Calculated properties

Within r2SCAN meta-GGA, MgHgSi$_2$As$_4$ (I$\bar{4}$, #82) is found to have an atomic volume of 23.7 Å^3/atom.
IrIn$_6$ intermetallic (P4/mmm, #123) (under 4 GPa) was studied in TM, where its atomic volume equals 22.0 Å^3/atom.
Within r2SCAN meta-GGA, Ag$_2$Al$_2$SeS$_3$ (C2, #5) is found to have an atomic volume of 22.0 Å^3/atom.
MgHg3SeTe2S (Pm) was studied in PET-OMat-S (machine-learned potential), where its atomic volume equals 32.0 Å^3/atom.
When unstrained PbO (P4/nmm) is measured, the volume is 19.84 Å³/atom (diffraction). tetragonal plumbous oxide ((110) biaxial strain, ε = +3%) was studied in r²SCAN+rVV10, where its atomic volume equals 20.9 Å^3/atom.
Within r²SCAN+D3(BJ), AlSiS (R$\bar{3}$m, #166) ((0001) biaxial strain, ε = -0.75%) is found to have an atomic volume of 21.0 Å^3/atom.
Within r²SCAN+rVV10, Ti$_4$Cr$_4$C$_3$N (I4mm, #107) is found to have an atomic volume of 10.6 Å^3/atom.
Ba$_2$Bi$_2$O$_5$ (barium bismuth oxide) (P2$_1$/c, #14) was studied in GGA-PBEsol, where its atomic volume equals 18.4 Å^3/atom.
Within HSE06 hybrid DFT, Sr2SnGaSi (Pm) is found to have an atomic volume of 28.0 Å^3/atom.
Li$_4$AgCl$_5$ (lithium silver chloride) (R$\bar{3}$m, #166) was studied in r2SCAN meta-GGA, where its atomic volume equals 17.7 Å^3/atom.
In the lab, CuCrO2 (R-3m) shows a volume of 10.91 Å³/atom (diffraction). Within HSE06 hybrid DFT, copper(I) chromite (CuCrO$_2$) (Cmcm, #63) (remark: doubtful) is found to have an atomic volume of 10.9 Å^3/atom.
Within r²SCAN+D3(BJ)-ATM, IBr$_3$ (P$\bar{1}$, #2) (under 3 GPa) is found to have an atomic volume of 30.0 Å^3/atom.
Within TM, LaPdGe2Si (I4mm) is found to have an atomic volume of 19.0 Å^3/atom.
Within r²SCAN+D3(BJ), GaBNAs (P$\bar{6}$m2, #187) (under 2 GPa) is found to have an atomic volume of 15.1 Å^3/atom.
In experiments on unstrained MnP4 (P-1), the volume is 14.61 Å³/atom (diffraction). Within DFT-LDA, 2-manganese tetraphosphide ((010) biaxial strain, ε = -2%) is found to have an atomic volume of 13.5 Å^3/atom.
Sn$_2$GeSi$_9$ (P3m1, #156) ([0001] axis strained uniaxially by -1.2%) was studied in HSE06 hybrid DFT, where its atomic volume equals 22.3 Å^3/atom.
In experiments on HfIr3 (Pm-3m), the volume is 15.23 Å³/atom (diffraction). Cu3Au-type HfIr$_3$ was studied in PET-OMat-S (machine-learned potential), where its atomic volume equals 15.6 Å^3/atom.
Ti$_{10}$CdIn intermetallic (C2/m, #12) was studied in DFT-LDA, where its atomic volume equals 16.5 Å^3/atom.
ZnMoN$_2$ (zinc molybdenum nitride) (P6$_3$/mmc, #194) was studied in PBEsol+U, where its atomic volume equals 9.2 Å^3/atom.
Within HSE06 hybrid DFT, CdAl4P4S (R3m) is found to have an atomic volume of 21.3 Å^3/atom.
Li$_3$AlGa$_2$O$_6$ (lithium aluminum gallium oxide) (C2/m, #12) was studied in HSE06 hybrid DFT, where its atomic volume equals 8.5 Å^3/atom.
MgCdZnTe$_2$Se (C2, #5) was studied in r2SCAN meta-GGA, where its atomic volume equals 30.1 Å^3/atom.
Ce2TeH4 (R-3m) was studied in MACE-MPA-0 (machine-learned potential), where its atomic volume equals 15.3 Å^3/atom.
Rh6CuNiAl4 (I4/mmm) (-2.25% biaxial strain in the (100) plane) was studied in PET-OMat-S (machine-learned potential), where its atomic volume equals 12.9 Å^3/atom.
In the lab, LaC2 (I4/mmm) shows a volume of 16.95 Å³/atom (diffraction). Within SevenNet-0 (machine-learned potential), tetragonal lanthanum carbide (I4/mmm, #139) is found to have an atomic volume of 17.1 Å^3/atom.
Within r2SCAN meta-GGA, Ba$_3$SnS$_4$ (barium tin sulfide) (Pmm2, #25) (under 6 GPa) is found to have an atomic volume of 27.0 Å^3/atom.
Within GGA-PBEsol, ScNiRh2B2 (Cccm) is found to have an atomic volume of 11.7 Å^3/atom.
In the lab, SeO2 (P42/mbc) shows a volume of 14.75 Å³/atom (286 K, diffraction). selenious anhydride (SeO$_2$) (C2/c, #15) was studied in r²SCAN+D3(BJ) (remark: doubtful: it relaxed to a cell whose proportions differ from the given one's by over 8%), where its atomic volume equals 14.7 Å^3/atom.
Ga$_3$AlPSb$_3$ (Pmm2, #25) was studied in r²SCAN50, where its atomic volume equals 25.8 Å^3/atom.
Experiment gives ZrO2 (P42/nmc) a volume of 11.13 Å³/atom (diffraction). Within MACE-MPA-0+D3(BJ) (machine-learned potential), ZrO2 (P42/nmc) is found to have an atomic volume of 11.5 Å^3/atom.
niobium hemicarbide (Nb$_2$C) (P$\bar{3}$m1, #164) ((10$\bar{1}$0) biaxial strain, ε = +1.6%) was studied in MS-B86bl, where its atomic volume equals 14.3 Å^3/atom.
Al$_2$Te$_2$BrI (Cm, #8) was studied in DFT-LDA, where its atomic volume equals 32.7 Å^3/atom.